CaFe2PAs [P3m1], at a pressure of 4 GPa; DFT (PBE); atomic volume: 16.7 Å3/atom
MgNi2In [Fm-3m], in the unit cell of MgAg2In; r2SCAN meta-GGA; density of states at the Fermi level: 0.772 states/eV per atom; avg. Fermi velocity v_F: 4.975 10⁵ m/s
HfTaZr2Si4 [Pmmm], in the unit cell of HfTaV2Si4; DFT (PBE); N(E) within ~0.2 eV of E_F: 0.495 states/eV per atom
HfSnO4 [P-4m2], at a pressure of 3 GPa; revTPSS; directionally averaged hole effective mass (harmonic mean): 1.507 m0
2H-WSe2, +3% axial strain along [11-20] at fixed cross-section; PBE+D3(BJ); softest optical mode frequency at q = 0 (negative if unstable): 23.42 1/cm
SrCo2As2 [I4/mmm], sheared by +6.75% between the [001] and [110] axes; DFT (PBE); net magnetization: 0.18 μB per atom
CoNiSnSi [P4mm], (001) biaxial strain, ε_∥ = -1.5%, ε_⊥ = 0; AM05 (remark: doubtful); N(E) within ~0.2 eV of E_F: 0.534 states/eV per atom
MgZnF4 [Cmmm], -2.25% biaxial strain in the (001) plane; PET-OMAD-S (machine-learned potential); strain energy per atom: 5.997 meV per atom; average of the two in-plane principal stresses (tension taken as positive): -3.812 GPa
fluorite-type BaCl2; RPBE; directionally averaged hole effective mass (harmonic mean): 1.354 m0
AuCuIn [F-43m]; DFT (PBEsol) (remark: without LO-TO splitting); highest phonon wavenumber at q = 0 (without LO–TO splitting): 169 1/cm
β-tin Ge; DFT-LDA; atomic volume: 17.9 Å3/atom [observed: Ge (Fd-3m): volume 22.63 Å³/atom (diffraction)]
YInSc2Al2N6 [C2]; HSE03; calculated energy band gap: 2.47 eV
B1 TaC; DFT-LDA; N(E) within ~0.2 eV of E_F: 0.318 states/eV per atom; avg. Fermi velocity v_F: 9.491 10⁵ m/s
Ga4C [Pm-3m]; MACE-MPA-0 (machine-learned potential); energy difference ΔE with respect to the P-43m phase: 155.4 meV per atom
HfZrNbN3 [I4mm], +1.6% biaxial strain in the (001) plane, other dimensions held; DFT (PBE); calculated energy band gap: 0.00 eV
Bi2Se2Te, sheet; r2SCAN meta-GGA (remark: without LO-TO splitting); highest phonon wavenumber at q = 0 (without LO–TO splitting): 172 1/cm